{"formula": "rhombohedral AsClSr2", "sg": "R-3m", "xc": "HISS", "computed direct band gap [eV]": 2.271, "hole eff. mass (directional harmonic avg.) [m_0]": 0.702}
{"formula": "trigonal As3Ga3InP", "sg": "P3m1", "case": "Te incorporated on the P sublattice (Te_P), 1 out of 4", "xc": "MACE-MPA-0 (machine-learned potential)", "substitution energy E_sub [eV]": -0.10}
{"formula": "Ga2STe", "case": "neutral Ga-site vacancy (V_Ga) (next to 1 Ga and 3 S) in a sheet, 48-atom cell, chemical potentials of the pure elements", "xc": "PET-MAD-S 1.6 (machine-learned potential)", "E_f [eV]": 2.05}
{"formula": "monoclinic O6V2Zn", "sg": "C2", "case": "Mg incorporated on the Zn sublattice (Mg_Zn), 1 out of 4", "xc": "PBEsol", "remark": "doubtful: this method may have relaxed the cell to another structure than the given one", "unit cell dimension a [Å]": 9.694, "b lattice parameter [Å]": 3.574, "lattice parameter c [Å]": 6.775, "average bond length at the dopant site (4 nearest neighbors) [Å]": 2.063, "relative change in volume per atom [%]": -3.172}
{"formula": "Ru3Co2RhAl6", "sg": "Cmmm", "xc": "PET-OMat-S (machine-learned potential)", "incompressibility [GPa]": 184}
{"formula": "hexagonal IrNi2Zn3Zr3", "sg": "P-62m", "case": "Mn incorporated on the Ni sublattice (Mn_Ni), 1 out of 6", "xc": "r2SCAN+rVV10", "substitution energy E_sub [eV]": 1.64}
{"formula": "hexagonal AgCo3", "sg": "P-6m2", "case": "(11-20) surface, thickness t = 5.2 Å", "xc": "MACE-MPA-0 (machine-learned potential)", "surface energy [J m⁻²]": 1.60}
{"formula": "rhombohedral CoCu6", "sg": "R-3", "xc": "r²SCAN", "net magnetic moment μ [μB per atom]": 0.27}
{"formula": "BaZnAlSi2", "sg": "I-4m2", "case": "(100) surface, 4.4 Å film", "xc": "HSEsol", "DOS within ~0.2 eV of E_F [states/eV per atom]": 0.710}
{"formula": "orthorhombic Al2MnO8W", "sg": "Cmmm", "xc": "PBEsol", "maximum atom-resolved spin moment [μ_B]": 2.449}
{"formula": "rhombohedral Mg4SeTe3", "sg": "R3m", "xc": "HSEsol", "computed direct band gap [eV]": 2.706}
{"formula": "tetragonal CMg2Ni4", "sg": "I41/amd", "case": "(001) surface, thickness t = 11.2 Å", "xc": "r²SCAN", "computed E_g [eV]": 0.00}
{"formula": "monoclinic AuNaSe2", "sg": "P21/c", "measured": "volume = 23.74 Å³/atom (diffraction)", "xc": "r²SCAN", "mean atomic volume [A^3/atom]": 24.3}
{"formula": "Rb2NaLiTe2", "sg": "P-4m2", "xc": "PET-MAD-S 1.6 (machine-learned potential)", "elastic stiffness coefficient c44 [GPa]": 9.03, "Voigt-Reuss-Hill Poisson ratio ν_VRH": 0.270, "speed of sound (longitudinal, polycrystalline) [km s⁻¹]": 3.008, "aggregate shear-wave velocity V_S [km s⁻¹]": 1.689, "θ_D from the mean sound velocity [K]": 171.4}
{"formula": "rhombohedral C2NbV2", "sg": "R-3m", "xc": "r²SCAN", "remark": "without LO-TO splitting", "top zone-centre optical mode [cm-1]": 625}
{"formula": "tetragonal Al2LaPdPt", "sg": "P4/nmm", "xc": "r2SCAN+SOC", "mean atomic volume [A^3/atom]": 19.5}
{"formula": "tetragonal BrCl5Cs2Ni", "sg": "I4mm", "case": "I incorporated on the Cl sublattice (I_Cl) (site 1 of 2), 20% I doping", "xc": "LDA", "median energy of optical excitations [eV]": 1.721}
{"formula": "orthorhombic Cd2OSe", "sg": "Cmc21", "xc": "r²SCAN", "E_f [eV/atom]": -0.90}
{"formula": "WAs", "sg": "I41md", "xc": "r²SCAN", "E_f [eV/atom]": 0.15}
{"formula": "Co2NiSi3", "sg": "P-3m1", "case": "(11-20) surface, 7.8 Å film", "xc": "r2SCAN+rVV10", "workfunction [eV]": 4.94}
{"formula": "triclinic Ge5Si8Sn3", "sg": "P1", "case": "neutral Si-site vacancy (V_Si) (site 3 of 8), 32-atom cell, chemical potentials of the pure elements", "xc": "PBEsol", "E_f [eV]": 0.84}
{"formula": "tetragonal AuCo4Ru4", "sg": "I4/mmm", "xc": "PBEsol", "mean atomic volume [A^3/atom]": 12.3}
{"formula": "hexagonal Al3Ge2Sc3Zn", "sg": "P-62m", "case": "(10-10) surface, thickness t = 5.9 Å", "xc": "LDA", "DOS within ~0.2 eV of E_F [states/eV per atom]": 0.404}
{"formula": "rhombohedral ClH2La", "sg": "R-3m", "xc": "LDA", "hole eff. mass (directional harmonic avg.) [m_0]": 0.475}